Computed values

- I4 K2 Se1 (I4/mmm), strained +3.38% in shear between [001] and [110]: HSE06 theoretical minimum direct band gap 2.294 eV
- GdIr (P63/mmc): HISS DOS within ~0.2 eV of EF 0.304 states/eV per atom, near-EF spin polarization 32.20 %, largest local magnetic moment (spin contribution) 7.068 Bohr magnetons
- Al2 Fe1 Y1 (Cmcm): PBEsol (remark: without LO-TO splitting) ω_max(Γ) 338 cm⁻¹
- monoclinic Cu2GeS3, ε_biax = +1.5% in the (010) plane, all other strains zero: PBEsol (remark: without LO-TO splitting) ω_max(Γ) 373 cm⁻¹
- Ag2 Cd1 Ge1 Se1 Te3 (Cm): optB88-vdW formation energy from the elements -0.21 eV atom⁻¹
- ordered In0.2Al0.8As0.2Sb0.8 (R3m): PET-OMAD-S (machine-learned potential) bulk modulus B 50 GPa
- GaB2P3 (P3m1), -0.8% biaxial strain in the (0001) plane: PBEsol strain-induced change in total energy 1.423 meV atom⁻¹
- delafossite CuInO2: r2SCAN+D3(BJ) cell volume per atom 13.5 Å³ per atom; vs experiment: volume 13.60 Å³/atom (diffraction)
- BaSiF6 (Fm-3m): SevenNet-0 (machine-learned potential) softest optical mode frequency at q = 0 (negative if unstable) -47.14 cm⁻¹
- Ag1 In1 O8 Te2 (C2/m): HSE06 (remark: doubtful) mh* (harmonic average over directions) 3.976 m_e
- Cs1 F6 Os1 (R-3m), strained +3.6% in shear between [1-100] and [11-20]: LDA magnetic moment per atom 0.38 μB/atom
- ordered Cd0.5Hg0.5MnTe2 (P3m1): r2SCAN (remark: not the ground state) cell volume per atom 33.8 Å³ per atom
- C1 Hf2 V1 (P6_3/mmc): PET-OMat-S (machine-learned potential) elastic tensor component C44 52.47 GPa, VRH Poisson's ratio 0.265, speed of sound (longitudinal, polycrystalline) 4.280 km s⁻¹, polycrystalline transverse sound velocity 2.420 km s⁻¹, θD from elastic constants 318.4 K
- ordered SrGaAlTe0.5S3.5 (Cm): r2SCAN electron effective mass m* 0.41 m_e
- Al1 Co1 Nb1 Ni1 (F-43m), +2% axial strain along [111] at fixed cross-section: optB88-vdW DOS within ~0.2 eV of EF 0.993 states/eV per atom, mean magnitude of the group velocity on the Fermi surface 2.161 10⁵ m/s, near-EF spin polarization -27.01 %, largest local magnetic moment (spin contribution) 0.585 Bohr magnetons
- NiNbTe (P3m1): LDA cell volume per atom 17.4 Å³ per atom